First-principles data

Within PBE+U, Sr2HfTiO6(1 0 0) (I4/m) (8.5 Å thin film) is found to have an EA of 2.58 eV.
LaIrNiAs2 (P4/nmm) was studied in GGA-PBE (remark: without LO-TO splitting), where its highest phonon wavenumber at q = 0 (without LO–TO splitting) equals 250 cm^-1.
hexagonal ReB2(10-10) (5.0 Å thin film) was studied in GGA-PBEsol, where its work function equals 4.74 eV.
Within r²SCAN, AlSb(1 1 0) (F-43m) (6.5 Å thin film) (remark: doubtful: it includes the strain energy of another functional's geometry) is found to have a surface energy of 0.69 J m⁻².
A 2D form of Ge2Se3S was studied in GGA-PBE, where its a equals 7.165 angstrom, its mean NN distance equals 2.528 angstrom, its thickness d from the bottommost to the topmost atom equals 3.064 angstrom and its average nearest-neighbor distance around Ge (CN = 6) equals 2.548 angstrom.
Within r²SCAN+rVV10, a neutral zirconium-on-hafnium antisite in HfZrO4 (I41/a) (24-atom host supercell, chemical potentials taken from the elemental phases) is found to have a ΔEf of 0.10 eV.
Within PW91, TaNiAl2(1 0 0) (I-4m2) (3.8 Å thin film) is found to have a work function of 4.05 eV.
Within GGA-PBE, a neutral vacant germanium site (site 2 of 3) in SnGe3Si2N8 (Pm) (28-site supercell) is found to have a mean outward displacement of first-shell atoms from the defect site of 0.103 angstrom and a largest displacement magnitude among host-lattice atoms of 0.212 angstrom.
Within GGA-PBEsol, a neutral vacant oxygen site (next to 2 Ru and 1 W) in WRu2IrO8 (Cmmm) (24-site supercell) is found to have a mean outward displacement of first-shell atoms from the defect site of -0.123 angstrom and a largest displacement magnitude among host-lattice atoms of 0.136 angstrom.
In the lab, SnSe (orthorhombic (GeS-type, Pnma)) shows an ionisation energy of 4.92 eV ((100) face, XPS secondary cut-off). Within HSE06@PBE, a 2D form of alpha-SnSe (2L) is found to have a VBM depth below vacuum of 4.69 eV.
Phosphorus incorporated on the sulfur sublattice (next to 2 Cd, 1 Co and 1 Sb) in CoCdSb2S2 (Pm) (substitution level 1/8) was studied in PET-OMat-S (machine-learned potential), where its ΔE_sub equals 0.72 eV.
Vanadium incorporated on the tungsten sublattice in 3R-WS2 (8.33% V doping) was studied in PBE+D3(BJ), where its a equals 3.161 angstrom, its c lattice constant equals 17.84 angstrom, its average distance from the dopant site to its 6 nearest neighbors equals 2.352 angstrom and its atomic volume change ΔΩ/Ω0 equals -1.164 %.